{"compound": "orthorhombic Mg2Ir3Zn3", "space_group": "Amm2", "system": "(010) slab, 5.9 Å film", "method": "SCAN+rVV10", "mean density of states in a window of roughly ±0.2 eV centred on EF [states/eV per atom]": 0.810}
{"compound": "rhombohedral PdSe", "space_group": "R3m", "system": "(11-20) slab, 5.3 Å film", "method": "DFT (r2SCAN)", "calculated E_gap [eV]": 0.00, "expt.": "PdSe (B34, P42/m): band gap 0.2 eV (polycrystal, thermal gap, n-type)"}
{"compound": "monoclinic PtTa2S6", "space_group": "C2/m", "system": "phosphorus at the sulfur position (PS) (site 1 of 3), 1 in 18", "method": "HSE06+D3(BJ)", "mean density of states in a window of roughly ±0.4 eV centred on EF [states/eV per atom]": 0.090}
{"compound": "TaNbW6", "space_group": "Cmmm", "system": "neutral C interstitial, 32-atom cell, from the pure elements", "method": "PET-OMat-S (machine-learned potential)", "energy of formation [eV]": 1.07}
{"compound": "orthorhombic La4NiPt5Mn2Si8", "space_group": "Fmm2", "method": "DFT (r2SCAN)", "ΔEf [eV atom⁻¹]": -1.04}
{"compound": "monoclinic Ga2Te5", "space_group": "C2/m", "system": "neutral tellurium monovacancy (VTe) (4-fold site), 35-atom cell, Te-rich", "method": "BEEF-vdW", "remark": "doubtful: it includes the strain energy of another functional's geometry", "energy of formation [eV]": 1.14}
{"compound": "HfNi3Zn2", "space_group": "P-3m1", "system": "(10-10) surface, 3.6 Å film", "method": "DFT (r2SCAN)", "average nearest-neighbor distance [Å]": 2.363, "slab thickness between the outermost nuclei [Å]": 2.559, "smallest interatomic separation [Å]": 2.296}
{"compound": "trigonal HfTiAsP", "space_group": "P-3m1", "system": "(11-20) slab, 7.2 Å film", "method": "hybrid DFT (HSE06)", "calculated E_gap [eV]": 0.00}
{"compound": "orthorhombic ScTiN", "space_group": "Pnma", "system": "(010) slab, 9.4 Å film", "method": "MS-PBEl", "electron work function [eV]": 2.89}
{"compound": "zircon-type EuCrO4", "system": "(110) slab, 5.2 Å film", "method": "DFT (r2SCAN)", "net magnetization [μ_B/atom]": 1.17}
{"compound": "CaMgAg2Au3", "space_group": "C2", "method": "BEEF-vdW", "average volume per atom [A^3/atom]": 20.9}
{"compound": "FeCoZn", "system": "slab model of the (110) surface, about 10 Å thick, with Rh for the outermost Co", "method": "hybrid DFT (HSE06)", "electron work function [eV]": 4.94}
{"compound": "rhombohedral Y2Ir3Zn", "space_group": "R-3m", "method": "hybrid DFT (HSE06)", "mean density of states in a window of roughly ±0.4 eV centred on EF [states/eV per atom]": 0.513}
{"compound": "Y3Sc2InN6", "space_group": "P4mm", "system": "neutral Y-on-In antisite, 48-atom cell, from the pure elements", "method": "PET-OMat-S (machine-learned potential)", "energy of formation [eV]": -4.15}
{"compound": "monoclinic V2Ru3Ir3", "space_group": "Pm", "system": "neutral vanadium-on-ruthenium antisite (site 1 of 3), 32-atom cell, from the pure elements", "method": "DFT (LDA)", "remark": "doubtful: it includes the strain energy of another functional's geometry", "energy of formation [eV]": -0.51}
{"compound": "tetragonal Fe2B", "space_group": "I4/mcm", "system": "Al substituting for B, 1 in 8", "method": "DFT (r2SCAN)", "a [Å]": 5.190, "lattice parameter c [Å]": 4.280, "mean distance between the dopant and its 10 nearest neighbours [Å]": 2.309, "atomic volume change ΔΩ/Ω0 [%]": 5.043}
{"compound": "tetragonal Au5Cu", "space_group": "P4/mmm", "system": "(110) slab, 8.1 Å film", "method": "HISS", "remark": "doubtful: it includes the strain energy of another functional's geometry", "E_surf [J/m^2]": 1.07}
{"compound": "rhombohedral TaNbC2", "space_group": "R3m", "system": "(11-20) slab, 7.7 Å film", "method": "N12", "remark": "doubtful: it includes the strain energy of another functional's geometry", "E_surf [J/m^2]": 3.59}
{"compound": "Ni4Au2Si7", "space_group": "C2/m", "system": "(001) surface, 7.5 Å film", "method": "hybrid DFT (HSE06)", "calculated E_gap [eV]": 0.00}
{"compound": "triclinic Cu2CdSnSe3Te", "space_group": "P1", "system": "niobium at the tin position (NbSn), 1 in 5", "method": "BEEF-vdW", "remark": "doubtful: the moment doesn't fit the electron count, so bands are partly filled on this k-mesh", "total spin moment per cell [Bohr magnetons]": 0.750, "highest spin magnetic moment among all atomic sites [Bohr magnetons]": 0.544}
{"compound": "monoclinic Pd2Au3CuSn6", "space_group": "C2/m", "system": "(110) slab, 8.2 Å film", "method": "hybrid DFT (HSE06)", "remark": "doubtful: it includes the strain energy of another functional's geometry", "E_surf [J/m^2]": 0.84}
{"compound": "rhombohedral La4Ti3O12", "space_group": "R-3", "system": "cadmium at the titanium position (CdTi) (site 2 of 2), 1 in 6", "method": "hybrid DFT (HSE06)", "calculated largest gap near EF [eV]": 1.906, "calculated occupied-unoccupied gap [eV]": 1.155, "total spin moment per cell [Bohr magnetons]": 2, "highest spin magnetic moment among all atomic sites [Bohr magnetons]": 0.628, "expt.": "undoped La4Ti3O12 (R-3): band gap 3.9 eV (powder, diffuse reflectance)"}
{"compound": "tetragonal Sr5Se4Te", "space_group": "I4/m", "system": "(001) slab, 12.6 Å film", "method": "DFT (PBEsol)", "E_surf [J/m^2]": 0.37}
{"compound": "tetragonal SrMoNiP2", "space_group": "I-4m2", "system": "neutral phosphorus monovacancy (VP), 25-atom cell", "method": "DFT (r2SCAN)", "mean density of states in a window of roughly ±0.4 eV centred on EF [states/eV per atom]": 0.571}